TiSi (Cmmm) by PBEsol -> cell parameter a 3.615 Å, cell length b 4.126 Å, length of lattice vector c 3.785 Å, ρ_calc 4.468 g/cm³, mean NN distance 2.617 Å; vs observed: TiSi (Pnma): density 4.32 g/cm³ (X-ray)
Eu2Y6Ir5C12 (C2/m) by PBE+U -> cell parameter a 29.02 Å, cell length b 3.619 Å, length of lattice vector c 7.411 Å, conventional-cell β 92.30 deg
MnB2 (P6/mmm), -3.6% biaxial strain in the (11-20) plane by PBE (remark: not the ground state) -> cell parameter a 2.917 Å, length of lattice vector c 2.827 Å, ρ_calc 5.945 g/cm³, mean NN distance 1.844 Å, minimum first-shell distance around Mn 2.173 Å, first-shell Mn bond distance (max.) 2.238 Å; vs observed: unstrained MnB2 (C32, P6/mmm): a = 3.008 Å; unstrained MnB2 (P6/mmm): density 5.3 g/cm³
Si₅P₆O₂₅ (R3̄), +1.2% (0001) biaxial strain by PBE -> cell parameter a 8.077 Å, length of lattice vector c 24.20 Å, ρ_calc 2.647 g/cm³, mean NN distance 1.566 Å, minimum first-shell distance around Si 1.607 Å, first-shell Si bond distance (max.) 1.805 Å
ordered ZnS₀.₅Se₀.₅ (R3m), uniaxially strained by +2.4% along [0001] by PBEsol -> cell parameter a 3.865 Å, length of lattice vector c 19.52 Å, ρ_calc 4.770 g/cm³, mean NN distance 2.364 Å, minimum first-shell distance around S 2.340 Å, first-shell S bond distance (max.) 2.358 Å
Ag₃VO₄ (P1̄), +2% (001) biaxial strain by r2SCAN -> cell parameter a 5.085 Å, cell length b 5.733 Å, length of lattice vector c 9.398 Å, ρ_calc 6.180 g/cm³, mean NN distance 1.908 Å, minimum first-shell distance around Ag 2.155 Å
CdZnSSe (P3m1), -1% biaxial strain in the (0001) plane by PBE -> cell parameter a 4.044 Å, length of lattice vector c 6.865 Å, ρ_calc 4.933 g/cm³, mean NN distance 2.472 Å, minimum first-shell distance around Zn 2.436 Å, first-shell Zn bond distance (max.) 2.472 Å
WAlN₂ (P3m1), +2.4% (0001) biaxial strain by r2SCAN -> cell parameter a 3.050 Å, length of lattice vector c 5.699 Å, ρ_calc 8.640 g/cm³, mean NN distance 1.910 Å, minimum first-shell distance around Al 1.861 Å, first-shell Al bond distance (max.) 1.880 Å
C₅SiN₈ (I4̄) by PBEsol -> cell parameter a 5.623 Å, length of lattice vector c 5.636 Å, ρ_calc 3.731 g/cm³, mean NN distance 1.467 Å
MnFe₂Co₂Ni₇ (P4̄m2) by PBEsol -> cell parameter a 3.512 Å, length of lattice vector c 10.43 Å, ρ_calc 8.978 g/cm³, mean NN distance 2.452 Å
ThGa₂ (P6/mmm), +1.5% (0001) biaxial strain by PBEsol -> cell parameter a 4.283 Å, length of lattice vector c 4.128 Å, ρ_calc 9.405 g/cm³, mean NN distance 2.722 Å, minimum first-shell distance around Ga 2.473 Å, first-shell Ga bond distance (max.) 2.473 Å; vs observed: unstrained ThGa2 (P6/mmm): a = 4.249, c = 4.253 Å (diffraction)
PtPdSi2 (P21/m), -3% biaxial strain in the (010) plane by PBEsol -> cell parameter a 5.376 Å, cell length b 3.684 Å, length of lattice vector c 5.799 Å, ρ_calc 10.34 g/cm³, mean NN distance 2.402 Å, minimum first-shell distance around Pd 2.398 Å
MoB₂ (P6₃/mmc), +3% (112̄0) biaxial strain by PBEsol -> cell parameter a 2.959 Å, length of lattice vector c 7.927 Å, ρ_calc 6.644 g/cm³, mean NN distance 1.969 Å, minimum first-shell distance around Mo 2.303 Å, first-shell Mo bond distance (max.) 2.378 Å; vs observed: unstrained MoB2 (hexagonal, P6/mmm): density 7.8 g/cm³
Bi₃SbTe₆ (Pm), uniaxially strained by -1.2% along [100] by r2SCAN+D3(BJ) -> cell parameter a 7.474 Å, cell length b 4.377 Å, length of lattice vector c 10.77 Å, ρ_calc 7.322 g/cm³, mean NN distance 3.054 Å, minimum first-shell distance around Sb 2.951 Å
beta-Li₂SO₄ (P2₁/c), uniaxially strained by -0.75% along [010] by r2SCAN -> cell parameter a 8.466 Å, cell length b 4.908 Å, ρ_calc 2.240 g/cm³, mean NN distance 1.604 Å, minimum first-shell distance around S 1.478 Å, first-shell S bond distance (max.) 1.483 Å; vs observed: Li2SO4 (P21/c): a = 8.474 Å (diffraction, on the paper's own axes); unstrained Li2SO4 (P21/c): density 2.22 g/cm³ (298 K)
TiSi₇C₈ (P3m1), -3% (0001) biaxial strain by LDA -> cell parameter a 2.991 Å, length of lattice vector c 20.55 Å, ρ_calc 3.552 g/cm³, mean NN distance 1.849 Å, minimum first-shell distance around Ti 1.942 Å, first-shell Ti bond distance (max.) 2.041 Å
CdZnMnO4 (P4122) by PBE+U -> cell parameter a 6.250 Å, length of lattice vector c 8.627 Å
YTe (P6̄m2) by PBE -> cell parameter a 4.110 Å, length of lattice vector c 4.046 Å, ρ_calc 6.075 g/cm³, mean NN distance 3.118 Å, minimum Y–neighbor distance d_min 3.118 Å
Nb₂CN (P3m1) by PBEsol -> cell parameter a 3.264 Å, length of lattice vector c 5.784 Å, ρ_calc 6.593 g/cm³, mean NN distance 2.018 Å, minimum first-shell distance around N 2.016 Å, first-shell N bond distance (max.) 2.079 Å
CaZrPd₄P₄ (C2/m) by r2SCAN -> cell parameter a 10.70 Å, cell length b 4.007 Å, length of lattice vector c 8.086 Å, ρ_calc 7.041 g/cm³, mean NN distance 2.432 Å, conventional-cell β 112.1 deg
NbZrSi2O8 (Amm2), at 1.5 GPa by PBEsol -> cell parameter a 3.627 Å, cell length b 5.913 Å, length of lattice vector c 11.92 Å, ρ_calc 4.783 g/cm³, mean NN distance 1.850 Å, mean distance between the niobium site and the 4 closest atoms 1.921 Å
bixbyite In₂O₃ (Ia3̄) by PBE -> cell parameter a 10.30 Å, ρ_calc 6.758 g/cm³, mean NN distance 2.169 Å, minimum In–neighbor distance d_min 2.165 Å; vs observed: a = 10.11 Å (cubic), density 7.143 g/cm³ (cubic, Tl2O3 type)
CuSn₃O₄ (P4mm), +2% (001) biaxial strain by rev-vdW-DF2 -> cell parameter a 3.921 Å, length of lattice vector c 8.850 Å, ρ_calc 5.902 g/cm³, mean NN distance 2.159 Å, minimum first-shell distance around O 1.985 Å, first-shell O bond distance (max.) 2.280 Å
Eu₂Cu₆P₅ (I4/mmm) by PBE+U -> cell parameter a 4.077 Å, length of lattice vector c 24.80 Å; vs observed: a = 4.074, c = 24.613 Å (293 K, diffraction)
ordered TaW₀.₅Mo₀.₅Se₄ (Pmm2) by PBE+D3(BJ) -> cell parameter a 3.352 Å, cell length b 12.63 Å, length of lattice vector c 5.814 Å, ρ_calc 8.594 g/cm³, mean NN distance 2.554 Å, minimum first-shell distance around Ta 2.573 Å
VSeTe (P6̄m2), -3.6% (0001) biaxial strain by rev-vdW-DF2 -> cell parameter a 3.320 Å, length of lattice vector c 13.49 Å, ρ_calc 6.643 g/cm³, mean NN distance 2.584 Å, minimum first-shell distance around Se 2.491 Å, first-shell Se bond distance (max.) 2.491 Å
wurtzite CdSe, +2.4% (0001) biaxial strain by PBE -> cell parameter a 4.493 Å, length of lattice vector c 7.018 Å, ρ_calc 5.181 g/cm³, mean NN distance 2.698 Å, minimum first-shell distance around Cd 2.698 Å, first-shell Cd bond distance (max.) 2.718 Å; vs observed: unstrained CdSe (cadmoselite, P63mc): density 5.6738 g/cm³ (X-ray density); unstrained CdSe (hexagonal, P63mc): a = 4.299, c = 7.01 Å
ordered Ga₀.₅Al₀.₅N (Pm) by PBE -> cell parameter a 5.142 Å, cell length b 3.172 Å, length of lattice vector c 10.98 Å, ρ_calc 4.625 g/cm³, mean NN distance 1.919 Å, conventional-cell β 90.00 deg
AlB₂N₃ (C2/m) by rev-vdW-DF2 -> cell parameter a 13.73 Å, cell length b 2.663 Å, length of lattice vector c 7.768 Å, ρ_calc 2.486 g/cm³, mean NN distance 1.496 Å, conventional-cell β 121.5 deg
TiTa₂W₂Cr (C2/m), uniaxially strained by +1.2% along [100] by PBEsol -> cell parameter a 8.806 Å, cell length b 5.172 Å, length of lattice vector c 5.075 Å, ρ_calc 14.34 g/cm³, mean NN distance 2.685 Å, minimum first-shell distance around Ti 2.537 Å
Sr₂CuO₂I₂ (I4/mmm), uniaxially strained by -1.6% along [110] by PBE+D3(BJ) -> cell parameter a 4.008 Å, length of lattice vector c 19.69 Å, ρ_calc 5.507 g/cm³, mean NN distance 2.548 Å, minimum first-shell distance around I 3.302 Å, first-shell I bond distance (max.) 3.408 Å; vs observed: unstrained Sr2CuO2I2 (I4/mmm): a = 4.03 Å (powder)
ZnTe (P6422) by PBEsol -> cell parameter a 4.266 Å, length of lattice vector c 9.575 Å, ρ_calc 6.371 g/cm³, mean NN distance 2.664 Å; vs observed: ZnTe (sphalerite type, F-43m): density 5.641 g/cm³ (298 K, X-ray diffraction)